DFT results

When zinc blende copper(I) iodide is calculated with MACE-MPA-0 (machine-learned potential), the volume is 28 Å3/atom. Experiment gives CuI (F-43m) a volume of 27.74 Å³/atom (diffraction). We ran r2SCAN on ordered In₀.₇₅Ga₀.₂₅P (P-43m) and found that its volume is 24 Å3/atom.